First-principles data

## MgO [P63/mmc]
DFT-PBEsol results
remark: without LO-TO splitting
ω_max(Γ): 671 cm-1
measured: MgO (rocksalt, Fm-3m): highest zone-centre phonon 396.5 cm⁻¹ (single crystal, 295 K, infrared reflectance)

## Al₄PSb₃ [#25]
MACE-MPA-0+D3(BJ) (machine-learned potential) results
remark: without LO-TO splitting
ω_max(Γ): 386 cm-1

## GaSe, atomically thin sheet, +1.5% biaxial strain in its plane
PET-OMat-S (machine-learned potential) results
remark: without LO-TO splitting
ω_max(Γ): 286 cm-1

## 4H-SiC [P63mc], +2% uniaxial strain along [11-20]
RPBE+D3 results
remark: without LO-TO splitting
ω_max(Γ): 898 cm-1
measured: unstrained SiC (3-layer polytype, F-43m): highest zone-centre phonon 795 cm⁻¹ (Raman)

## Mg₃B₂Se₆ [#58]
MACE-MPA-0 (machine-learned potential) results
remark: without LO-TO splitting
ω_max(Γ): 678 cm-1

## B2 AlPd [#221]
PET-OMAD-S (machine-learned potential) results
remark: without LO-TO splitting
ω_max(Γ): 236 cm-1

## NbTaP₂ [#44], -1.6% biaxial strain in the (001) plane
SevenNet-l3i5 (machine-learned potential) results
remark: without LO-TO splitting
ω_max(Γ): 332 cm-1

## δ-WN, +1.5% uniaxial strain along [11-20]
DFT-PBE results
remark: without LO-TO splitting
ω_max(Γ): 460 cm-1

## In2B2PSbAs2 [C2]
DFT-PBE results
remark: without LO-TO splitting
ω_max(Γ): 624 cm-1

## SnCdSSe [#123]
DFT-PBE results
remark: without LO-TO splitting
ω_max(Γ): 146 cm-1

## KNaH2 [P4/mmm], +4.5% shear strain between [110] and [001]
DFT (LDA) results
remark: without LO-TO splitting
ω_max(Γ): 856 cm-1

## Sc₂Zn₂S₅ [#164]
vdW-DF-C09 results
remark: without LO-TO splitting
ω_max(Γ): 382 cm-1

## FeLaS₃ [#221]
SevenNet-0 (machine-learned potential) results
remark: without LO-TO splitting
ω_max(Γ): 324 cm-1

## stannite HgCu₂GeS₄ [#121], +0.75% biaxial strain in the (001) plane
DFT-PBEsol results
remark: without LO-TO splitting
ω_max(Γ): 364 cm-1

## WZrS4 [P-6m2]
GFN1-xTB (tight binding) results
remark: doubtful: it relaxed to a cell whose proportions differ from the given one's by over 8%; without LO-TO splitting
ω_max(Γ): 389 cm-1

## WS₂, atomically thin sheet, +1% uniaxial strain along a shortest lattice vector
DFT-PBE results
remark: without LO-TO splitting
ω_max(Γ): 419 cm-1